Computed values

Compound & Symmetry & Case & experiment & Theory & Remark & Result \\
\hline
Ni3Ti-type TiPd₃ & - & Mn_Ti (site 2 of 2), substitution level 1/12 & - & r2SCAN meta-GGA & - & DOS within ~0.4 eV of E_F 0.249 states/eV per atom; spin polarization near the Fermi level 4.35 %; net spin magnetization integrated over the cell 4.986 μ_B; largest on-site spin moment 4.402 μ_B \\
6R-TaSe₂ & - & Re_Ta (site 2 of 2), substitution level 1/8 & - & r2SCAN+rVV10 & - & DOS within ~0.4 eV of E_F 0.344 states/eV per atom \\
monoclinic Sc₈C₂O & C2/m & neutral v_C, 33-atom host supercell & - & v2-sregTM & - & DOS within ~0.4 eV of E_F 1.130 states/eV per atom \\
tetragonal Cu₃AsTe₄ & I4̄2m & neutral v_As, 32-atom host supercell & - & HSE06 hybrid DFT & - & DOS within ~0.4 eV of E_F 0.371 states/eV per atom \\
B20 PtAl & - & - & - & WC & - & DOS within ~0.4 eV of E_F 0.200 states/eV per atom \\
Sr2Ir4AlGe3 & P-4m2 & neutral Ir vacancy (site 1 of 3), 30-atom cell & - & TM & - & DOS within ~0.4 eV of E_F 0.489 states/eV per atom \\
hexagonal Hf₃SnN₂ & P6₃/mmc & neutral v_Hf (6-fold site), 36-atom host supercell & - & HISS & - & DOS within ~0.4 eV of E_F 0.240 states/eV per atom \\
FePdNi6 & P-6m2 & - & - & optB88-vdW & - & DOS within ~0.4 eV of E_F 1.285 states/eV per atom; spin polarization near the Fermi level -60.71 %; largest on-site spin moment 2.856 μ_B \\
tetragonal Cs₂WClBr₅ & I4mm & Na_Cs, substitution level 1/8 & - & HSE06 hybrid DFT & doubtful: it relaxed to a cell whose proportions differ from the given one's by over 8% & DOS within ~0.4 eV of E_F 0.197 states/eV per atom \\
tetragonal IrAl₂O₆ & P4₂/mnm & Zn_Al, substitution level 1/8 & - & DFT-LDA & - & DOS within ~0.4 eV of E_F 0.444 states/eV per atom \\
tetragonal CoNi₃ & I4/mmm & - & CoNi3 (alloy, Fm-3m): ordered moment 1.9 μB (for Co, neutron diffuse scattering) & r2SCAN+rVV10 & - & DOS within ~0.4 eV of E_F 1.021 states/eV per atom; spin polarization near the Fermi level -74.56 %; largest on-site spin moment 1.984 μ_B \\
hexagonal CaNi₃Si₂ & P6/mmm & - & - & HISS & - & DOS within ~0.4 eV of E_F 0.406 states/eV per atom \\
tetragonal Ba₂TiNbO₆ & P4/mmm & neutral Nbᵢ, 30-atom host supercell & - & optB88-vdW & - & DOS within ~0.4 eV of E_F 0.312 states/eV per atom \\
monoclinic HfSnS₃Te & Cm & - & - & r2SCAN meta-GGA & - & DOS within ~0.4 eV of E_F 0.076 states/eV per atom \\
trigonal Hf₄ZrS₉Te & P3m1 & neutral v_Hf (site 1 of 4), 45-atom host supercell & - & HSE12 & - & DOS within ~0.4 eV of E_F 0.034 states/eV per atom \\
tetragonal YRhAu₂ & P4/mmm & - & - & HSEsol & - & DOS within ~0.4 eV of E_F 0.143 states/eV per atom \\
NbMo15 & Pm-3m & neutral Mo vacancy (site 3 of 4), 32-atom cell & - & HSE06 hybrid DFT & - & DOS within ~0.4 eV of E_F 0.473 states/eV per atom \\
tetragonal Nb₄N₃ & - & - & - & OFR2 & - & DOS within ~0.4 eV of E_F 0.396 states/eV per atom \\
α-SnO & P4/nmm & B_Sn, substitution level 1/16 & - & rVV10 & - & DOS within ~0.4 eV of E_F 0.125 states/eV per atom \\
triclinic Ba₄PtAg₂ & P1̄ & - & - & r2SCAN meta-GGA & - & DOS within ~0.4 eV of E_F 0.601 states/eV per atom \\
CaLaPt2Ni6B2 & P6/mmm & neutral Ca-on-Pt antisite, 36-atom cell & - & r2SCAN meta-GGA & doubtful: the average over energy may be far from the value at the Fermi level itself, and can even change the other way & DOS within ~0.4 eV of E_F 0.377 states/eV per atom \\
In6AlP3As4 & Cm & neutral In vacancy (site 4 of 6), 42-atom cell & - & r2SCAN meta-GGA & doubtful: the cells may differ in a second way, such as a distortion that only some of them made, so their differences needn't come from the stated change & DOS within ~0.4 eV of E_F 0.414 states/eV per atom \\
Zr2TaGe6 & C222 & - & - & TPSS & - & DOS within ~0.4 eV of E_F 0.329 states/eV per atom \\
G-phase MnAl₁₂ & - & Co_Mn, substitution level 1/4 & - & optB88-vdW & - & DOS within ~0.4 eV of E_F 0.308 states/eV per atom \\